Simulation summary

Formula; Space group; Case; measured; Functional; Remark; net spin moment [Bohr magnetons per atom]
Ru-Rh compound RuRh; #221; -; -; GGA-PBE; doubtful; 0.55
vanadium niobium selenide (VNbSe4); #14; ferromagnetic (001) planes stacked antiferromagnetically; -; GGA-PBEsol; -; 0.00
Eu-Ni-Au compound Eu3Ni6Au2; #229; -; -; PBE+U; -; 1.89
Ni-Fe compound NiFe; #12; uniaxial strain ε = -1.6% along [001]; unstrained Fe0.5Ni0.5 (alloy, Fm-3m): saturation moment per atom = 1.69 μB (experimental value quoted from Swartzendruber et al.); WC; -; 1.62
C14 Fe2Sc; #194; (0001) biaxial strain, ε = +2%; Fe2Sc (P63/mmc): net moment = 0.773 μB/atom (at 4 K, from magnetisation isotherms, on a powder); TPSS; -; 0.93
lanthanum manganese silicide (LaMnSi2); #63; (100) biaxial strain, ε = -3%; unstrained LaMnSi2 (Cmcm): saturation moment per atom = 0.45 μB (powder, 4.2 K, magnetisation extrapolated to infinite field); LDA; -; 0.38
NiPS3; #12; (001) biaxial strain, ε = -0.5%; -; HSE; -; 0.00
CoZn2O3; Cmc21; spins ferromagnetic; -; GGA-PBEsol; -; 0.51